## AlxGa1−xP (x = 0.631) in F-43m, random solid solution
r²SCAN results
mean atomic volume: 20.4 Å³ per atom

## GexSn1−xSe (x = 0.5) in Pnma, random solid solution
r²SCAN+rVV10 results
mean atomic volume: 25.5 Å³ per atom

## Hf7ZrO16 in I-4m2
r²SCAN results
mean atomic volume: 11.1 Å³ per atom

## Pd1−xAlx (x = 0.508) in Fm-3m, random solid solution
r²SCAN results
mean atomic volume: 14.8 Å³ per atom

## BeTe in R-3m
r²SCAN+rVV10 results
mean atomic volume: 25.5 Å³ per atom

## Zr1−xMgx (x = 0.25) in P6_3/mmc, random solid solution
r²SCAN results
mean atomic volume: 23.0 Å³ per atom

## AlSbSe4 in C2/m
r²SCAN+rVV10 results
mean atomic volume: 24.5 Å³ per atom

## Sc5AsTe5 in C2/m
r²SCAN+rVV10 results
mean atomic volume: 26.0 Å³ per atom

## GexSi1−xO2 (x = 0.619) in P4_2/mnm, random solid solution
r²SCAN results
mean atomic volume: 8.7 Å³ per atom

## SrxCa1−xTa2O6 (x = 0.25) in Pnma, random solid solution
r²SCAN results
mean atomic volume: 12.6 Å³ per atom

## CaFe3O5 in Cmcm
r²SCAN+U results
mean atomic volume: 10.7 Å³ per atom
experimental value: volume 10.62 Å³/atom (diffraction)

## PtTeSe in P-3m1, random solid solution
r²SCAN+rVV10 results
mean atomic volume: 23.2 Å³ per atom

## GdInO3 in P63cm
r²SCAN results
mean atomic volume: 14.4 Å³ per atom
experimental value: volume 14.27 Å³/atom (273 K, diffraction)

## Ba8V7O22 in C2/m
r²SCAN+U results
mean atomic volume: 15.0 Å³ per atom
experimental value: Ba8V7O22 (R-3m): volume 14.90 Å³/atom (diffraction)

## Ba2Sc2P2O in I4/mmm
r²SCAN+rVV10 results
mean atomic volume: 26.7 Å³ per atom

## MoxW1−xSe2 (x = 0.25) in P6_3/mmc, random solid solution
r²SCAN+rVV10 results
mean atomic volume: 20.7 Å³ per atom

## TeO3 in R-3c
r²SCAN results
mean atomic volume: 11.5 Å³ per atom
experimental value: volume 11.35 Å³/atom (diffraction)

## CdSnAsP in I2_12_12_1
r²SCAN+rVV10 results
mean atomic volume: 26.5 Å³ per atom

## Nb5Ge1.5Ga1.5 in I4/mcm, random solid solution
r²SCAN results
mean atomic volume: 16.7 Å³ per atom

## Ca2Ru0.5Sb1.5O7 in Fd-3m, random solid solution
r²SCAN results
mean atomic volume: 12.5 Å³ per atom

## (BaxCa1−x)2CuO3 (x = 0.25) in Immm, random solid solution
r²SCAN results
mean atomic volume: 13.6 Å³ per atom

## PdxZn1−xCu (x = 0.733) in Pm-3m, random solid solution
r²SCAN results
remark: The cell didn't keep the structure that is given, since its atoms lie 0.32 Å (rms) from their sites and it was strained by 10%, so its values are those of a distorted form
mean atomic volume: 13.0 Å³ per atom

## ScAsS3 in Pnma
r²SCAN+rVV10 results
mean atomic volume: 22.2 Å³ per atom

## PbxMg1−xSe (x = 0.889) in Fm-3m, random solid solution
r²SCAN+rVV10 results
mean atomic volume: 28.1 Å³ per atom

## ZnSnxSi1−xAs2 (x = 0.125) in I-42d, random solid solution
r²SCAN+rVV10 results
mean atomic volume: 21.7 Å³ per atom

## NbxV1−xAs2 (x = 0.25) in C2/m, random solid solution
r²SCAN results
mean atomic volume: 16.6 Å³ per atom

## MoxMn1−xTe2 (x = 0.75) in P6_3/mmc, random solid solution
r²SCAN+rVV10 results
mean atomic volume: 26.0 Å³ per atom

## AgNb2PS10 in C2/c
r²SCAN+rVV10 results
mean atomic volume: 21.5 Å³ per atom

## In4As3P in Pmm2
r²SCAN+rVV10 results
mean atomic volume: 27.4 Å³ per atom

## CuGaxB1−xS2 (x = 0.375) in I-42d, random solid solution
r²SCAN results
mean atomic volume: 15.7 Å³ per atom

## kesterite Cu2ZnSnSe4
r²SCAN results
mean atomic volume: 23.1 Å³ per atom
experimental value: Cu2ZnSnSe4 (I-42m): volume 22.93 Å³/atom (diffraction)

## Nb(Se1−xSx)2 (x = 0.25) in P6_3/mmc, random solid solution
r²SCAN+rVV10 results
mean atomic volume: 21.7 Å³ per atom